Calculated properties

compound	symmetry	system	theory	atomic volume [Å³/atom]	expt.
RhCu	Pmma	-2.4% uniaxial strain along [010]	MACE-MPA-0 (machine-learned potential)	13	-
potassium hexabromostannate	P4/mnc	-	LAK	33	-
RuCoSi4	P4/mmm	-	r2SCAN	14	-
cubic rubidium sulfide	-	pressure: 6 GPa	AM05	31	Rb2S (Fm-3m) at ambient pressure: volume 37.31 Å³/atom (diffraction)
AlWMo2	P2/m	+1.6% isotropic strain within the (100) plane	PBEsol	16	-
TiMoTe4	P-6m2	at 6 GPa	optB88-vdW	25	-
cubic double perovskite barium magnesium tungstate	-	-1.6% isotropic strain within the (001) plane	CHGNet 0.3.0 (machine-learned potential)	14	unstrained Ba2MgWO6 (Fm-3m): volume 13.32 Å³/atom (diffraction)
wurtzite cadmium sulfide	P63mc	-	r2SCAN	25	volume 25.12 Å³/atom (diffraction)
SrZn13	Fm-3c	-	MACE-MPA-0 (machine-learned potential)	17	volume 16.37 Å³/atom (diffraction)
Ti4Hf4CN7	Amm2	-	PBEsol	11	-
TlInAsBr	Fmmm	-	LDA	27	-
Ga4NAs3	P3m1	-	GFN1-xTB (tight binding)	21	-
YAgSi	P-62m	-	PBE	20	-
NbNiAl2	I-4m2	-	revPBE	15	-
ZrMoN2	P-6m2	+1% isotropic strain within the (0001) plane	SevenNet-l3i5 (machine-learned potential)	11	-
HfV2C2Si	P3m1	-3.6% isotropic strain within the (0001) plane	PET-OMat-S (machine-learned potential)	12	-